First-principles data

| crystal | symmetry | case | method | volume [Å³/atom] | experiment |
|---|---|---|---|---|---|
| B1 LaTe | - | - | PBEsol | 32.6 | volume = 32.91 Å³/atom (diffraction) |
| cubic B6Ba | Pm-3m | ε_biax = -1.5% in the (111) plane | AM05 | 10.7 | unstrained B6Ba (Pm-3m): volume = 11.11 Å³/atom (diffraction) |
| BiTiO3 | R3m | - | SevenNet-0 (machine-learned potential) | 13.1 | - |
| tetragonal Al2Cu | I4/mcm | pressure: 9 GPa | EAM (force field) | 14.4 | Al2Cu (I4/mcm) at ambient pressure: volume = 14.96 Å³/atom (diffraction) |
| cubic PdPt3Sn4Ti4 | P-43m | - | PBEsol | 19.4 | - |
| hexagonal BaPbSe6V2 | P-6m2 | pressure: 2 GPa | PBE | 23.7 | - |
| triclinic Cs2SiTe4 | P-1 | - | PBE | 47.2 | - |
| rhombohedral AsSe3Tl3 | R3m | pressure: 2 GPa | MS2 | 26.7 | AsSe3Tl3 (R3m) at ambient pressure: volume = 28.50 Å³/atom (diffraction) |
| As3Se2S | P-3m1 | - | LDA | 20.5 | - |
| tetragonal Al3CoCu2 | P4mm | pressure: 1.5 GPa | PET-OMat-S (machine-learned potential) | 13.3 | - |
| hexagonal AsLi6N | P-6m2 | - | PET-OMat-S (machine-learned potential) | 12.5 | - |
| rhombohedral BiCo3InS2 | R-3m | ε_biax = +3% in the (0001) plane | PBEsol | 16.3 | - |
| trigonal Au3Cu5Sn8 | P-3m1 | - | vdW-DF-cx | 20.4 | - |
| In3GaP4 | P3m1 | +2% uniaxial strain along [1-100] | r2SCAN | 24.6 | - |
| trigonal ordered ZnS0.5Se0.25Te0.25 | P3m1 | ordered P3m1 structure with 20% unlike-atom pairs | PBEsol | 22.0 | - |
| 4H-CSi | P6_3mc | -2% uniaxial strain parallel to [11-20] | LAK | 10.2 | unstrained CSi (R3m): volume = 10.35 Å³/atom (diffraction) |
| tetragonal Al3STe2 | I4/mmm | pressure: 3 GPa | SevenNet-l3i5 (machine-learned potential) | 21.1 | - |
| tetragonal BaO3Ti | P4mm | -1.2% uniaxial strain parallel to [001] | SevenNet-0+D3(BJ) (machine-learned potential) | 13.0 | unstrained BaO3Ti (P4mm): volume = 12.81 Å³/atom (298 K, diffraction) |
| tetragonal GeSiW | I4mm | ε_biax = +0.5% in the (001) plane | PET-OMAD-S (machine-learned potential) | 14.3 | - |
| orthorhombic AlAsPSc | Pmn2_1 | - | PBEsol | 22.2 | - |
| orthorhombic Cd2O4Sn | Pbam | - | r2SCAN | 12.8 | volume = 12.51 Å³/atom (diffraction) |
| tetragonal InN2Y | P4/mmm | pressure: 3 GPa | LDA | 12.9 | - |
| monoclinic Hf3MoN6Ti2 | Pm | - | PET-OMat-S (machine-learned potential) | 10.8 | - |
| Sn | Pm-3m | - | LDA | 27.2 | Sn (I41/amd): volume = 27.06 Å³/atom (298 K, diffraction) |
| orthorhombic ordered In0.625Sc0.375N | Cmm2 | ε_biax = -1.5% in the (010) plane | CHGNet 0.3.0+D3(BJ) (machine-learned potential) | 15.1 | - |
| C54 Si2Ti | Fddd | +1% uniaxial strain parallel to [001] | PBEsol | 13.9 | unstrained Si2Ti (Fddd): volume = 14.14 Å³/atom (diffraction) |
| trigonal HfIn2MgSe4 | P-3m1 | - | PBEsol | 26.4 | - |
| tetragonal NbO5W | I4mm | - | PET-OMat-S (machine-learned potential) | 19.3 | - |
| orthorhombic O5Ta2 | Cmmm | relaxed from Cmmm | r2SCAN | 13.8 | O5Ta2 (Pmmm): volume = 12.73 Å³/atom (diffraction) |
| rhombohedral BiK2O6Sb | R3 | ε_biax = -1.5% in the (10-10) plane | PBEsol | 16.2 | - |
| spinel CdS4Y2 | - | - | r2SCAN+D3(BJ)-ATM | 25.1 | - |
| chalcopyrite CuGaSe2 | I-42d | ε_biax = -0.8% in the (001) plane | PBEsol | 21.4 | unstrained CuGaSe2 (I-42d): volume = 21.76 Å³/atom (293 K, diffraction) |